Calculated properties

Formula	Symmetry	Case	experiment	Method	Remark	Theoretical band gap [eV]
CrCl2	Pnnm	-	-	r2SCANh	-	2.86
MgS	F-43m, cubic	-	-	HSE06+D3	-	4.73
Cu4O3	I41/amd	on the r2SCAN structure	Cu4O3 (paramelaconite, I41/amd): optical gap 1.75 eV (298 K, approximate, sputtered film, direct allowed transition assumed, Tauc plot)	HISS	-	3.40
AuAgTe4	P2/c, monoclinic	-	band gap 0 eV (metallic, no gap)	DFT (LDA)	-	0.00
NiPS3	C2/m, monoclinic	geometry: r2SCAN-rVV10	band gap 1.6 eV (monoclinic, approximate)	mBJ	-	2.26
NaCl-type YbSe	-	geometry: r2SCAN-rVV10	optical gap 1.5 eV (optical absorption)	hybrid DFT (HSE06)	-	0.80
ErCl3	C2/m, monoclinic	-	-	DFT (PBE)	4f levels left out	5.23
Ru2VGe	Fm-3m	-	-	r2SCAN0	-	0.63
β-MoMgO4	C2/m, monoclinic	-	band gap 4.97 eV (single crystal, optical absorption edge)	PBE0	-	6.17
KAsSe2	Cc, monoclinic	geometry: r2SCAN-rVV10	-	an optimally tuned hybrid with spin-orbit coupling	-	2.89
inverse spinel Ga2CoO4	Imma, orthorhombic	after r2SCAN+U structural relaxation	Ga2CoO4 (Fd-3m): optical gap 3.55 eV (single crystal, melt-grown bulk, ellipsometry)	hybrid DFT (HSE06)	-	2.62
Cs3Sb2Br9	P-3m1	on the r2SCAN+rVV10 structure	optical gap 2.31 eV (layered vacancy-ordered perovskite, powder, UV-vis reflectance)	LC-ωPBE	-	6.43
CdI2-type GeI2	-	-	band gap 2.59 eV (optical measurement)	r2SCAN+rVV10, corrected for spin-orbit coupling	-	2.05
Tl2Hg3Te4	C2/c	on the r2SCAN+rVV10 structure	optical gap 0.9 eV (at an unstated temperature)	B3LYP	it relaxed far from the starting structure	1.63
ZrO2	P4_2/nmc, tetragonal	-	band gap 5.8 eV (tetragonal)	r2SCANh	-	5.51
La4FeSb2S10	Pbcm	-	La4FeSb2S10 (phase not stated): optical gap 1.0 eV	hybrid DFT (HSE06)	-	2.12